DFT results

When the Zr<sub>2</sub>BC(10-10) surface (R-3m) (5.8 Å film) is calculated with AM05, the theoretical band-gap energy is 0.0 eV. When Ti<sub>2</sub>TaNbNi<sub>4</sub>Al<sub>8</sub> (Fmm2) is calculated with SevenNet-l3i5 (machine-learned potential), the average volume per atom is 14 Å^3/atom. We ran LDA on a neutral Ag vacancy (next to 8 Ag, 2 Al and 2 Cu) in Ag7Cu6Al (Pm) (28-atom cell, from the pure elements) (remark: doubtful: it includes the strain energy of another functional's geometry) and found that its defect formation enthalpy ΔH<sub>f</sub> is 1.0 eV. When a neutral N vacancy in rock-salt TiN (Fm-3m) (32-atom cell, N-rich) is calculated with PBEsol, the defect formation enthalpy ΔH<sub>f</sub> is 2.9 eV. When the hafnium titanate(001) surface (P2/c) (10.2 Å film) is calculated with HSE06, the E<sub>vac</sub> − E<sub>VBM</sub> is 7.1 eV. We ran r²SCAN on InAlO3 (R3m) and found that its theoretical smallest valence-to-conduction band gap at the same k-point is 3.133 eV. When the bronze-phase titanium(IV) oxide(001) surface (6.3 Å film) is calculated with MACE-MPA-0 (machine-learned potential), the specific surface energy is 0.3 J m⁻². Experimentally, TiO2 (rutile, P42/mnm) has a mean surface energy of 2.2 J/m² (surface enthalpy). When Zn substituting for In (next to 1 As and 3 P) in In3P2As (P3m1) (16.7% Zn) is calculated with PBEsol, the unit-cell edge length a is 4.138 Å, the length of lattice vector c is 10.14 Å, the ⟨d<sub>NN</sub>⟩ (dopant site, 4-fold coordination) is 2.443 Å and the volume change per atom is -4.246 %. We ran PW91 on the TeSe(110) surface (P4/mmm) (17.2 Å film) (remark: doubtful) and found that its electronic density of states near the Fermi level (within about 0.2 eV) is 0.607 states/eV per atom. We ran PBE on the WGeSi(110) surface (I4mm) (6.9 Å film) and found that its work function φ is 4.2 eV. When α′-Ag<sub>3</sub>In (Pm-3m) is calculated with PBE, the unit-cell edge length a is 4.234 Å. As measured, it has a = 4.144 Å (diffraction). When a two-dimensional (2D) nanosheet of HfZrS<sub>4</sub> is calculated with HSE06, the EA is 5.0 eV. We ran PBE on FeCoB<sub>2</sub> (Pmn2<sub>1</sub>) and found that its total magnetic moment per atom is 0.3 μ_B/atom. We ran LDA on a two-dimensional (2D) nanosheet of α-gallium germanium telluride (2 layers) and found that its EA is 4.2 eV. We ran PET-OMAD-S (machine-learned potential) on SnGe (P63/mmc) and found that its average volume per atom is 24 Å^3/atom. When a two-dimensional (2D) nanosheet of In<sub>2</sub>TeSe (R3m) (2 layers) is calculated with r2SCAN+D3(BJ), the energy of cleavage is 0.3 J m⁻².